* ZnSiS3 (R3m, rhombohedral), isolated sheet, thickness of 3 layers: PBE+D3(BJ) (remark: doubtful) E_vac − EF 6.37 eV
* distorted 1T-NbTe2, neutral vacancy on the Te sublattice (site 3 of 3), 27-atom simulation cell: PBEsol mean density of states in a window of roughly ±0.4 eV centred on EF 0.532 states/eV per atom
* InSb, (110) film, about 9 Å thick, with N for the outermost Sb: PBE mean nearest-neighbour distance 2.407 Å, thickness excluding van der Waals radii 5.461 Å, first-neighbor distance from a substitutional site to the film's host atoms 2.128 Å
* AlInO3 (R32): HSE06 calculated widest band gap in the vicinity of the Fermi level 4.202 eV, calculated energy separation between the highest filled and lowest empty states 4.202 eV
* NiRuSi (P-62m, hexagonal): PBEsol cell volume per atom 12.0 Å^3/atom
* TiO2 (Pnma, orthorhombic), (0 1 0)-oriented surface, t_film = 5.7 Å: PBE electron affinity 4.38 eV [observed: TiO2 (rutile, P42/mnm): electron affinity = 4 eV (single crystal, derived from Au barrier height, assuming effective mass 9 m0, Au Schottky barrier)]
* Ti2Hf2CN3 (Pmm2, orthorhombic), neutral vacancy on the Hf sublattice (site 1 of 2), 32-atom simulation cell: PBE mean density of states in a window of roughly ±0.4 eV centred on EF 0.309 states/eV per atom
* Si3Sn (P-4m2), under +1.6% of biaxial strain in the (001) plane: PBE a 4.128 Å, cell length c 5.717 Å
* lonsdaleite Ge, (0001)-oriented surface, 13.2-Å-thick slab passivated with hydrogen: LDA E_vac − EF 4.35 eV
* Ti2Al2CN (Imm2): PET-MAD-S 1.6 (machine-learned potential) (remark: without LO-TO splitting) maximum zone-center phonon frequency (no LO-TO splitting) 710 cm^-1
* Mg4Si3GeN8 (P1): PET-OMat-S (machine-learned potential) cell volume per atom 11.1 Å^3/atom
* Al3PAs2 (P3m1), (11-20) surface, 4.0 Å film: r2SCAN+D3(BJ) (remark: doubtful: it includes the strain energy of another functional's geometry) surface energy σ 0.85 J m-2
* Sn3S5Se (P3m1, trigonal), neutral vacancy on the S sublattice (site 1 of 5), 36-atom simulation cell: PBE+D3(BJ) mean outward relaxation of the nearest neighbours around the defect 0.011 Å, maximum host-atom displacement Δr_max 0.700 Å
* WNb3C4 (Pm-3m, cubic), neutral vacancy on the C sublattice (next to 6 Nb), 32-atom simulation cell: PBEsol mean outward relaxation of the nearest neighbours around the defect 0.073 Å, maximum host-atom displacement Δr_max 0.073 Å
* Ge3C (P63mc, hexagonal), (11-20)-oriented surface, t_film = 9.1 Å: PBE surface energy σ 0.48 J m-2
* GeSi2O6 (C2, monoclinic), Al substituting for Ge, 1 in every 4 substituted: PBE+D3(BJ) (remark: doubtful) total spin magnetic moment of the cell 0.000 Bohr magnetons, highest spin moment of any atom 0.000 Bohr magnetons
* Zr2Si (I4/mcm, tetragonal): r2SCAN mean density of states in a window of roughly ±0.4 eV centred on EF 0.492 states/eV per atom
* SnSi2Ge3 (Pmn21): LAK effective mass of electrons 0.29 m₀
* TaGe2 (Fddd, orthorhombic): PET-MAD-S 1.6 (machine-learned potential) cell volume per atom 15.9 Å^3/atom [observed: TaGe2 (P6222): volume = 15.79 Å³/atom (diffraction)]
* BiSbTe3, neutral vacancy on the Te sublattice (next to 3 Bi and 3 Sb) in a sheet, 35-atom supercell, elemental reference states: r2SCAN+D3(BJ) (remark: doubtful: it includes the strain energy of another functional's geometry) energy of formation 1.89 eV
* AlIn2PAs2 (Cm, monoclinic): HSE06 calculated widest band gap in the vicinity of the Fermi level 1.230 eV, calculated energy separation between the highest filled and lowest empty states 1.230 eV
* WSSe (P-3m1), sheet, 2 layers: GLLB-SC calculated energy band gap 1.63 eV [observed: WSSe (P3m1): optical gap = 1.89 eV (film, 1 layer, 4 K, reflectance contrast and photoluminescence)]
* Ga2AlBSb4 (R3m), neutral Ga vacancy (site 2 of 2), 32-atom cell, from the pure elements: PET-MAD-S 1.6 (machine-learned potential) energy of formation 2.03 eV
* Cd3SeTe2 (Cm, monoclinic): LDA (remark: doubtful: the gap is so narrow that the bands may be crossed or inverted) calculated energy band gap 0.12 eV